Simulation summary

DFT (PBE) gives the (100) surface of In2AlN3 [Cmc21] (15.4 Å film) a surface formation energy of 1.42 J/m². r2SCAN+rVV10 predicts that the (010) surface plane of Fe3Co2Ni [No. 65] (11.7 Å slab) (remark: doubtful: it includes the strain energy of another functional's geometry) has a surface formation energy of 2.89 J/m². DFT (PBE) predicts that the (100) surface of AgCuS [Cmcm] (3.9 Å film) has a surface formation energy of 0.29 J/m². DFT-LDA predicts that the (001) surface plane of rock-salt titanium nitride [No. 225] (6.3 Å slab) has a surface formation energy of 1.68 J/m². PET-OMat-S (machine-learned potential) predicts that the (010) surface of Ta2O5 [Cmmm] (6.5 Å film) has a surface formation energy of 0.65 J/m². DFT (PBEsol) predicts that the (110) surface plane of TiTaSi4 [No. 22] (4.1 Å slab) has a surface formation energy of 2.20 J/m². DFT (PBE) predicts that the (110) surface plane of YNbPd [No. 107] (6.8 Å slab) (remark: doubtful: it includes the strain energy of another functional's geometry) has a surface formation energy of 1.19 J/m². EAM (force field) gives the (111) surface plane of L12 FePd3 [No. 221] (4.5 Å slab) a surface formation energy of 1.57 J/m². DFT (PBE) predicts that the (010) surface plane of HfZrH4 [No. 12] (5.3 Å slab) has a surface formation energy of 1.82 J/m². LDA (VWN) gives the (110) surface plane of body-centered cubic molybdenum (6.7 Å slab) (remark: doubtful: it includes the strain energy of another functional's geometry) a surface formation energy of 3.36 J/m². When Mo (Im-3m) is measured, the mean surface energy is 3 J/m². DFT-LDA predicts that the (010) surface plane of MgSiP2 (magnesium silicon phosphide) [No. 33] (8.1 Å slab) (remark: doubtful: it includes the strain energy of another functional's geometry) has a surface formation energy of 0.87 J/m². SCAN predicts that the (110) surface plane of chalcopyrite magnesium germanium phosphide (8.2 Å slab) (remark: doubtful: it includes the strain energy of another functional's geometry) has a surface formation energy of 0.84 J/m². DFT-LDA predicts that the (0001) surface plane of quartz-type germanium dioxide (5.8 Å slab) (remark: doubtful: it includes the strain energy of another functional's geometry) has a surface formation energy of 1.79 J/m². DFT (PBEsol) gives the (110) surface plane of B1 lanthanum monoselenide (12.8 Å slab) a surface formation energy of 1.00 J/m². PET-OMAD-S (machine-learned potential) gives the (001) surface plane of rock-salt scandium monocarbide [No. 225] (18.5 Å slab) a surface formation energy of 1.38 J/m². vdW-DF2 predicts that the (11-20) surface of CsKBr2 [P-3m1] (9.4 Å film) (remark: doubtful: it includes the strain energy of another functional's geometry) has a surface formation energy of 0.30 J/m². DFT (PBEsol) gives the (110) surface of α-WB [I41/amd] (5.5 Å film) a surface formation energy of 2.94 J/m². vdW-DF-cx predicts that the (001) surface of PtCo2Si6 [Immm] (17.3 Å film) (remark: doubtful: it includes the strain energy of another functional's geometry) has a surface formation energy of 2.13 J/m². PET-OMat-S (machine-learned potential) predicts that the (10-10) surface plane of Na3LiI4 [No. 166] (6.5 Å slab) has a surface formation energy of 0.19 J/m². DFT (PBEsol) gives the (111) surface plane of fcc nickel (18.0 Å slab) a surface formation energy of 2.31 J/m². In experiments on Ni (Fm-3m), the mean surface energy is 2.28 J/m². DFT (PBE) gives the (100) surface plane of HfZrO4 (HZO) [No. 119] (6.0 Å slab) a surface formation energy of 0.93 J/m². PET-OMat-S (machine-learned potential) predicts that the (110) surface plane of RuCoAl2 [No. 123] (8.2 Å slab) has a surface formation energy of 2.09 J/m². SevenNet-0 (machine-learned potential) gives the (100) surface plane of TiSiO4 (titanium orthosilicate) [No. 65] (9.4 Å slab) a surface formation energy of 0.72 J/m². DFT (PBEsol) predicts that the (0001) surface plane of Mn3Ge [No. 194] (4.1 Å slab) has a surface formation energy of 2.01 J/m².